Calculated properties

compound, space group, case, functional, remark, result, experiment
LuCa2O2N, I4/mmm, "temperature: 300, grain: 20", Boltzmann equation in r²SCAN, -, "mean lattice thermal conductivity at 300 K by the Boltzmann equation in r2SCAN 12.53 W/(m K); lattice thermal conductivity in its worst direction at 300 K by the Boltzmann equation in r2SCAN 8.19 W/(m K); ratio of the best direction's lattice thermal conductivity to the worst's at 300 K by the Boltzmann equation in r2SCAN 1.79; mean width of the phonons, as a share of their frequency, at 300 K by the Boltzmann equation in r2SCAN 1.70 %; share of the lattice thermal conductivity that is tunnelling between modes at 300 K by the Boltzmann equation in r2SCAN 2.00 %; mean lattice thermal conductivity in r2SCAN at 300 K in grains of 20 nm 4.6 W/(m K)", -
aluminium tantalate (AlTaO4), I4_1md, temperature: 300, Boltzmann equation in r²SCAN, -, "mean lattice thermal conductivity at 300 K by the Boltzmann equation in r2SCAN 10.87 W/(m K); lattice thermal conductivity in its worst direction at 300 K by the Boltzmann equation in r2SCAN 10.64 W/(m K); ratio of the best direction's lattice thermal conductivity to the worst's at 300 K by the Boltzmann equation in r2SCAN 1.03; mean width of the phonons, as a share of their frequency, at 300 K by the Boltzmann equation in r2SCAN 1.88 %; share of the lattice thermal conductivity that is tunnelling between modes at 300 K by the Boltzmann equation in r2SCAN 4.38 %", "AlTaO4 (C2/m): thermal conductivity = 3.9 W/(m K) (polycrystal, 94.5% dense, 298 K, laser flash with DSC heat capacity)"
Mn3Cu10S8, Cc, temperature: 300, Boltzmann equation in r²SCAN, without scattering by spins, mean lattice thermal conductivity at 300 K by the Boltzmann equation in r2SCAN 1.00 W/(m K), -
rock-salt magnesium telluride, -, temperature: 300, Boltzmann equation in r²SCAN+rVV10, -, "mean lattice thermal conductivity at 300 K by the Boltzmann equation in r2SCAN 5.09 W/(m K); lattice thermal conductivity in its worst direction at 300 K by the Boltzmann equation in r2SCAN 5.09 W/(m K); ratio of the best direction's lattice thermal conductivity to the worst's at 300 K by the Boltzmann equation in r2SCAN 1.00; mean width of the phonons, as a share of their frequency, at 300 K by the Boltzmann equation in r2SCAN 7.10 %; share of the lattice thermal conductivity that is tunnelling between modes at 300 K by the Boltzmann equation in r2SCAN 2.00 %", -
SiBCP, P3m1, "temperature: 300, grain: 20", Boltzmann equation in r²SCAN, -, "mean lattice thermal conductivity at 300 K by the Boltzmann equation in r2SCAN 378.74 W/(m K); lattice thermal conductivity in its worst direction at 300 K by the Boltzmann equation in r2SCAN 312.11 W/(m K); ratio of the best direction's lattice thermal conductivity to the worst's at 300 K by the Boltzmann equation in r2SCAN 1.32; mean width of the phonons, as a share of their frequency, at 300 K by the Boltzmann equation in r2SCAN 0.15 %; share of the lattice thermal conductivity that is tunnelling between modes at 300 K by the Boltzmann equation in r2SCAN 0.02 %; mean lattice thermal conductivity in r2SCAN at 300 K in grains of 20 nm 29.8 W/(m K)", -
GaPON2, Cc, "temperature: 300, grain: 20", Boltzmann equation in r²SCAN, -, "mean lattice thermal conductivity at 300 K by the Boltzmann equation in r2SCAN 25.19 W/(m K); lattice thermal conductivity in its worst direction at 300 K by the Boltzmann equation in r2SCAN 20.31 W/(m K); ratio of the best direction's lattice thermal conductivity to the worst's at 300 K by the Boltzmann equation in r2SCAN 1.48; mean width of the phonons, as a share of their frequency, at 300 K by the Boltzmann equation in r2SCAN 0.84 %; share of the lattice thermal conductivity that is tunnelling between modes at 300 K by the Boltzmann equation in r2SCAN 0.39 %; mean lattice thermal conductivity in r2SCAN at 300 K in grains of 20 nm 5 W/(m K)", -
Ag2CdSnSe4, I-4, temperature: 300, Boltzmann equation in r²SCAN, -, "mean lattice thermal conductivity at 300 K by the Boltzmann equation in r2SCAN 0.57 W/(m K); lattice thermal conductivity in its worst direction at 300 K by the Boltzmann equation in r2SCAN 0.56 W/(m K); ratio of the best direction's lattice thermal conductivity to the worst's at 300 K by the Boltzmann equation in r2SCAN 1.05; mean width of the phonons, as a share of their frequency, at 300 K by the Boltzmann equation in r2SCAN 6.64 %; share of the lattice thermal conductivity that is tunnelling between modes at 300 K by the Boltzmann equation in r2SCAN 19.71 %", -
CsAlTe2, C2/c, temperature: 300, Boltzmann equation in r²SCAN+rVV10, -, "mean lattice thermal conductivity at 300 K by the Boltzmann equation in r2SCAN 0.52 W/(m K); lattice thermal conductivity in its worst direction at 300 K by the Boltzmann equation in r2SCAN 0.28 W/(m K); ratio of the best direction's lattice thermal conductivity to the worst's at 300 K by the Boltzmann equation in r2SCAN 2.33; mean width of the phonons, as a share of their frequency, in r2SCAN with dispersion forces at 300 K 3.0 %; share of the lattice thermal conductivity that is tunnelling between modes in r2SCAN with dispersion forces at 300 K 26 %", -
KNaGa2Sb8, Pmn21, temperature: 300, Boltzmann equation in r²SCAN+rVV10, -, "mean lattice thermal conductivity at 300 K by the Boltzmann equation in r2SCAN 0.78 W/(m K); lattice thermal conductivity in its worst direction at 300 K by the Boltzmann equation in r2SCAN 0.37 W/(m K); ratio of the best direction's lattice thermal conductivity to the worst's at 300 K by the Boltzmann equation in r2SCAN 4.29; mean width of the phonons, as a share of their frequency, at 300 K by the Boltzmann equation in r2SCAN 3.17 %; share of the lattice thermal conductivity that is tunnelling between modes at 300 K by the Boltzmann equation in r2SCAN 13.82 %", -
Mo2SiSe4S2, P-3m1, temperature: 300, Boltzmann equation in r²SCAN+rVV10, -, "mean lattice thermal conductivity at 300 K by the Boltzmann equation in r2SCAN 30.12 W/(m K); lattice thermal conductivity in its worst direction at 300 K by the Boltzmann equation in r2SCAN 1.10 W/(m K); ratio of the lattice thermal conductivity in r2SCAN with dispersion forces at 300 K in the best direction to that in the worst 40.5; mean width of the phonons, as a share of their frequency, in r2SCAN with dispersion forces at 300 K 0.5 %; share of the lattice thermal conductivity that is tunnelling between modes at 300 K by the Boltzmann equation in r2SCAN 0.36 %", -
AlLaLiSbO6, P312, "temperature: 300, grain: 20", Boltzmann equation in r²SCAN, -, "mean lattice thermal conductivity at 300 K by the Boltzmann equation in r2SCAN 4.07 W/(m K); lattice thermal conductivity in its worst direction at 300 K by the Boltzmann equation in r2SCAN 3.88 W/(m K); ratio of the best direction's lattice thermal conductivity to the worst's at 300 K by the Boltzmann equation in r2SCAN 1.15; mean width of the phonons, as a share of their frequency, at 300 K by the Boltzmann equation in r2SCAN 2.63 %; share of the lattice thermal conductivity that is tunnelling between modes at 300 K by the Boltzmann equation in r2SCAN 9.41 %; mean lattice thermal conductivity in r2SCAN at 300 K in grains of 20 nm 2.4 W/(m K)", -
W6MgO12, R-3, "temperature: 300, grain: 50", Boltzmann equation in r²SCAN, -, "mean lattice thermal conductivity at 300 K by the Boltzmann equation in r2SCAN 13.62 W/(m K); lattice thermal conductivity in its worst direction at 300 K by the Boltzmann equation in r2SCAN 12.56 W/(m K); ratio of the best direction's lattice thermal conductivity to the worst's at 300 K by the Boltzmann equation in r2SCAN 1.13; mean width of the phonons, as a share of their frequency, at 300 K by the Boltzmann equation in r2SCAN 1.18 %; share of the lattice thermal conductivity that is tunnelling between modes at 300 K by the Boltzmann equation in r2SCAN 1.97 %; mean lattice thermal conductivity in r2SCAN at 300 K in grains of 50 nm 4.2 W/(m K)", -
Te2Se, C2, temperature: 300, Boltzmann equation in r²SCAN+rVV10, -, "mean lattice thermal conductivity at 300 K by the Boltzmann equation in r2SCAN 1.81 W/(m K); lattice thermal conductivity in its worst direction at 300 K by the Boltzmann equation in r2SCAN 1.02 W/(m K); ratio of the best direction's lattice thermal conductivity to the worst's at 300 K by the Boltzmann equation in r2SCAN 2.83; mean width of the phonons, as a share of their frequency, at 300 K by the Boltzmann equation in r2SCAN 2.20 %; share of the lattice thermal conductivity that is tunnelling between modes at 300 K by the Boltzmann equation in r2SCAN 2.06 %", -
AgInTe2, I-42d, temperature: 300, Boltzmann equation in r²SCAN, -, "mean lattice thermal conductivity at 300 K by the Boltzmann equation in r2SCAN 1.84 W/(m K); lattice thermal conductivity in its worst direction at 300 K by the Boltzmann equation in r2SCAN 1.78 W/(m K); ratio of the best direction's lattice thermal conductivity to the worst's at 300 K by the Boltzmann equation in r2SCAN 1.11; mean width of the phonons, as a share of their frequency, at 300 K by the Boltzmann equation in r2SCAN 5.20 %; share of the lattice thermal conductivity that is tunnelling between modes at 300 K by the Boltzmann equation in r2SCAN 5.00 %", thermal conductivity = 0.015 W/(cm K) (chalcopyrite)
AlGaAuCuTe4, I-4, temperature: 300, Boltzmann equation in r²SCAN, -, "mean lattice thermal conductivity at 300 K by the Boltzmann equation in r2SCAN 1.42 W/(m K); lattice thermal conductivity in its worst direction at 300 K by the Boltzmann equation in r2SCAN 1.16 W/(m K); ratio of the best direction's lattice thermal conductivity to the worst's at 300 K by the Boltzmann equation in r2SCAN 1.34; mean width of the phonons, as a share of their frequency, at 300 K by the Boltzmann equation in r2SCAN 3.63 %; share of the lattice thermal conductivity that is tunnelling between modes at 300 K by the Boltzmann equation in r2SCAN 5.68 %", -
zinc-blende ZnPo, -, temperature: 300, Boltzmann equation in r²SCAN+rVV10, -, "mean lattice thermal conductivity at 300 K by the Boltzmann equation in r2SCAN 10.84 W/(m K); lattice thermal conductivity in its worst direction at 300 K by the Boltzmann equation in r2SCAN 10.84 W/(m K); ratio of the best direction's lattice thermal conductivity to the worst's at 300 K by the Boltzmann equation in r2SCAN 1.00; mean width of the phonons, as a share of their frequency, in r2SCAN with dispersion forces at 300 K 1.0 %; share of the lattice thermal conductivity that is tunnelling between modes at 300 K by the Boltzmann equation in r2SCAN 0.89 %", -
Ga2Si2O7, C2/c, temperature: 300, Boltzmann equation in r²SCAN, -, "mean lattice thermal conductivity at 300 K by the Boltzmann equation in r2SCAN 12.71 W/(m K); mean width of the phonons, as a share of their frequency, at 300 K by the Boltzmann equation in r2SCAN 1.22 %; share of the lattice thermal conductivity that is tunnelling between modes at 300 K by the Boltzmann equation in r2SCAN 3.00 %", -
barium manganese arsenide (BaMn2As2), I4/mmm, temperature: 300, Boltzmann equation in r²SCAN, without scattering by spins, mean lattice thermal conductivity at 300 K by the Boltzmann equation in r2SCAN 4.09 W/(m K); lattice thermal conductivity in r2SCAN at 300 K in the worst direction 2.60 W/(m K); ratio of the lattice thermal conductivity in r2SCAN at 300 K in the best direction to that in the worst 1.9, -
CdSbAs, I2_12_12_1, temperature: 300, Boltzmann equation in r²SCAN+rVV10, -, "mean lattice thermal conductivity at 300 K by the Boltzmann equation in r2SCAN 2.59 W/(m K); lattice thermal conductivity in its worst direction at 300 K by the Boltzmann equation in r2SCAN 1.82 W/(m K); ratio of the best direction's lattice thermal conductivity to the worst's at 300 K by the Boltzmann equation in r2SCAN 1.89; mean width of the phonons, as a share of their frequency, at 300 K by the Boltzmann equation in r2SCAN 2.60 %; share of the lattice thermal conductivity that is tunnelling between modes at 300 K by the Boltzmann equation in r2SCAN 3.00 %", -
SrLa2C6, P21/c, temperature: 300, Boltzmann equation in r²SCAN, -, "mean lattice thermal conductivity at 300 K by the Boltzmann equation in r2SCAN 3.21 W/(m K); lattice thermal conductivity in its worst direction at 300 K by the Boltzmann equation in r2SCAN 2.50 W/(m K); ratio of the best direction's lattice thermal conductivity to the worst's at 300 K by the Boltzmann equation in r2SCAN 1.47; mean width of the phonons, as a share of their frequency, at 300 K by the Boltzmann equation in r2SCAN 2.64 %; share of the lattice thermal conductivity that is tunnelling between modes at 300 K by the Boltzmann equation in r2SCAN 6.96 %", -
Nb3Ta3Bi2S12, P-62m, temperature: 300, Boltzmann equation in r²SCAN, without scattering by electrons, mean lattice thermal conductivity at 300 K by the Boltzmann equation in r2SCAN 7.81 W/(m K); lattice thermal conductivity in r2SCAN at 300 K in the worst direction 2.46 W/(m K); ratio of the lattice thermal conductivity in r2SCAN at 300 K in the best direction to that in the worst 4.3, -
InCsSb4, Pnma, temperature: 300, Boltzmann equation in r²SCAN+rVV10, -, "mean lattice thermal conductivity at 300 K by the Boltzmann equation in r2SCAN 1.39 W/(m K); lattice thermal conductivity in its worst direction at 300 K by the Boltzmann equation in r2SCAN 0.59 W/(m K); ratio of the best direction's lattice thermal conductivity to the worst's at 300 K by the Boltzmann equation in r2SCAN 4.82; mean width of the phonons, as a share of their frequency, at 300 K by the Boltzmann equation in r2SCAN 1.10 %; share of the lattice thermal conductivity that is tunnelling between modes at 300 K by the Boltzmann equation in r2SCAN 6.00 %", -
chalcopyrite zinc tin nitride, -, "temperature: 300, grain: 20", Boltzmann equation in r²SCAN, -, "mean lattice thermal conductivity at 300 K by the Boltzmann equation in r2SCAN 48.00 W/(m K); lattice thermal conductivity in its worst direction at 300 K by the Boltzmann equation in r2SCAN 46.07 W/(m K); ratio of the best direction's lattice thermal conductivity to the worst's at 300 K by the Boltzmann equation in r2SCAN 1.13; mean width of the phonons, as a share of their frequency, at 300 K by the Boltzmann equation in r2SCAN 0.40 %; share of the lattice thermal conductivity that is tunnelling between modes at 300 K by the Boltzmann equation in r2SCAN 1.00 %; mean lattice thermal conductivity in r2SCAN at 300 K in grains of 20 nm 8.4 W/(m K)", -
NaLuMg6S8, R-3m, temperature: 300, Boltzmann equation in r²SCAN, -, "mean lattice thermal conductivity at 300 K by the Boltzmann equation in r2SCAN 8.80 W/(m K); lattice thermal conductivity in r2SCAN at 300 K in the worst direction 2.14 W/(m K); ratio of the lattice thermal conductivity in r2SCAN at 300 K in the best direction to that in the worst 5.7; mean width of the phonons, as a share of their frequency, in r2SCAN at 300 K 1.2 %; share of the lattice thermal conductivity that is tunnelling between modes at 300 K by the Boltzmann equation in r2SCAN 2.01 %", -
CeBaAs2, R-3m, temperature: 300, Boltzmann equation in r²SCAN+rVV10, -, "mean lattice thermal conductivity at 300 K by the Boltzmann equation in r2SCAN 8.66 W/(m K); lattice thermal conductivity in its worst direction at 300 K by the Boltzmann equation in r2SCAN 7.94 W/(m K); ratio of the best direction's lattice thermal conductivity to the worst's at 300 K by the Boltzmann equation in r2SCAN 1.14; mean width of the phonons, as a share of their frequency, at 300 K by the Boltzmann equation in r2SCAN 0.66 %; share of the lattice thermal conductivity that is tunnelling between modes at 300 K by the Boltzmann equation in r2SCAN 0.66 %", -
VLa2LiO6, C2, temperature: 300, Boltzmann equation in r²SCAN, -, "mean lattice thermal conductivity at 300 K by the Boltzmann equation in r2SCAN 4.81 W/(m K); lattice thermal conductivity in r2SCAN at 300 K in the worst direction 2.45 W/(m K); ratio of the lattice thermal conductivity in r2SCAN at 300 K in the best direction to that in the worst 2.5; mean width of the phonons, as a share of their frequency, in r2SCAN at 300 K 2.2 %; share of the lattice thermal conductivity that is tunnelling between modes at 300 K by the Boltzmann equation in r2SCAN 7.45 %", -
CoRu3Sb9Te3, R3, "temperature: 300, grain: 50", Boltzmann equation in r²SCAN, -, "mean lattice thermal conductivity at 300 K by the Boltzmann equation in r2SCAN 10.98 W/(m K); lattice thermal conductivity in its worst direction at 300 K by the Boltzmann equation in r2SCAN 10.76 W/(m K); ratio of the best direction's lattice thermal conductivity to the worst's at 300 K by the Boltzmann equation in r2SCAN 1.06; mean width of the phonons, as a share of their frequency, at 300 K by the Boltzmann equation in r2SCAN 0.33 %; share of the lattice thermal conductivity that is tunnelling between modes at 300 K by the Boltzmann equation in r2SCAN 0.82 %; mean lattice thermal conductivity in r2SCAN at 300 K in grains of 50 nm 3.2 W/(m K)", -
TlInSe2, R3m, temperature: 300, Boltzmann equation in r²SCAN, -, "mean lattice thermal conductivity at 300 K by the Boltzmann equation in r2SCAN 0.93 W/(m K); lattice thermal conductivity in its worst direction at 300 K by the Boltzmann equation in r2SCAN 0.70 W/(m K); ratio of the best direction's lattice thermal conductivity to the worst's at 300 K by the Boltzmann equation in r2SCAN 1.52; mean width of the phonons, as a share of their frequency, at 300 K by the Boltzmann equation in r2SCAN 5.77 %; share of the lattice thermal conductivity that is tunnelling between modes at 300 K by the Boltzmann equation in r2SCAN 14.42 %", -
rutile HfO2, P42/mnm, temperature: 300, Boltzmann equation in r²SCAN, -, "mean lattice thermal conductivity at 300 K by the Boltzmann equation in r2SCAN 26.46 W/(m K); lattice thermal conductivity in r2SCAN at 300 K in the worst direction 22.4 W/(m K); ratio of the best direction's lattice thermal conductivity to the worst's at 300 K by the Boltzmann equation in r2SCAN 1.54; mean width of the phonons, as a share of their frequency, at 300 K by the Boltzmann equation in r2SCAN 1.43 %; share of the lattice thermal conductivity that is tunnelling between modes at 300 K by the Boltzmann equation in r2SCAN 0.80 %", HfO2 (phase not stated): thermal conductivity = 1.1 W/(m K) (298 K)
TaCu2AgSe4, P-42m, temperature: 300, Boltzmann equation in r²SCAN, -, "mean lattice thermal conductivity at 300 K by the Boltzmann equation in r2SCAN 3.77 W/(m K); lattice thermal conductivity in its worst direction at 300 K by the Boltzmann equation in r2SCAN 2.81 W/(m K); ratio of the best direction's lattice thermal conductivity to the worst's at 300 K by the Boltzmann equation in r2SCAN 1.51; mean width of the phonons, as a share of their frequency, at 300 K by the Boltzmann equation in r2SCAN 1.92 %; share of the lattice thermal conductivity that is tunnelling between modes at 300 K by the Boltzmann equation in r2SCAN 1.38 %", -
SnZnCd4Cs2Se8, C2/c, temperature: 300, Boltzmann equation in r²SCAN+rVV10, -, "mean lattice thermal conductivity at 300 K by the Boltzmann equation in r2SCAN 0.49 W/(m K); lattice thermal conductivity in its worst direction at 300 K by the Boltzmann equation in r2SCAN 0.34 W/(m K); ratio of the best direction's lattice thermal conductivity to the worst's at 300 K by the Boltzmann equation in r2SCAN 1.70; mean width of the phonons, as a share of their frequency, in r2SCAN with dispersion forces at 300 K 3.5 %; share of the lattice thermal conductivity that is tunnelling between modes in r2SCAN with dispersion forces at 300 K 36 %", -
CdNaSb, Pnma, temperature: 300, Boltzmann equation in r²SCAN, -, "mean lattice thermal conductivity at 300 K by the Boltzmann equation in r2SCAN 0.94 W/(m K); lattice thermal conductivity in its worst direction at 300 K by the Boltzmann equation in r2SCAN 0.65 W/(m K); ratio of the best direction's lattice thermal conductivity to the worst's at 300 K by the Boltzmann equation in r2SCAN 1.80; mean width of the phonons, as a share of their frequency, at 300 K by the Boltzmann equation in r2SCAN 5.00 %; share of the lattice thermal conductivity that is tunnelling between modes at 300 K by the Boltzmann equation in r2SCAN 15.25 %", -